trigonal K2LiInCl6 in P-3m1 by r²SCAN -> mean atomic volume 26.6 Å³/atom
EuGe2-type BaSi2 by GAM (remark: doubtful) -> mean atomic volume 24.5 Å³/atom; vs experiment: volume 25.20 Å³/atom (diffraction)
B19 VPt in Pmma, under uniaxial strain of -1.6% in the [010] direction by PBEsol -> mean atomic volume 13.7 Å³/atom; vs experiment: unstrained VPt (P4/mmm): volume 14.08 Å³/atom (diffraction)
B20 NiSi in P213, -2% biaxial strain in the (001) plane by SCAN+rVV10 -> mean atomic volume 10.8 Å³/atom; vs experiment: unstrained NiSi (Pnma): volume 12.15 Å³/atom (diffraction)
HgSnAs2 in I-42d by r²SCAN+rVV10 -> mean atomic volume 28.2 Å³/atom
RhPt2Zn in Cmmm, -1.5% biaxial strain in the (001) plane by PBEsol -> mean atomic volume 13.9 Å³/atom
LiGaSSe in I212121 by r²SCAN -> mean atomic volume 21.6 Å³/atom
tetragonal BaYF5 in P4/mmm by r²SCAN -> mean atomic volume 14.1 Å³/atom
tetragonal Zr6WPt in I4/mmm by PBEsol -> mean atomic volume 20.0 Å³/atom
orthorhombic MgSiPBi in I2_12_12_1 by BEEF-vdW -> mean atomic volume 26.8 Å³/atom
monoclinic ordered BiAl0.5Ga0.5O3 in Cm by PBEsol -> mean atomic volume 12.4 Å³/atom
tetragonal In2CO in I-42d by r²SCAN -> mean atomic volume 16.4 Å³/atom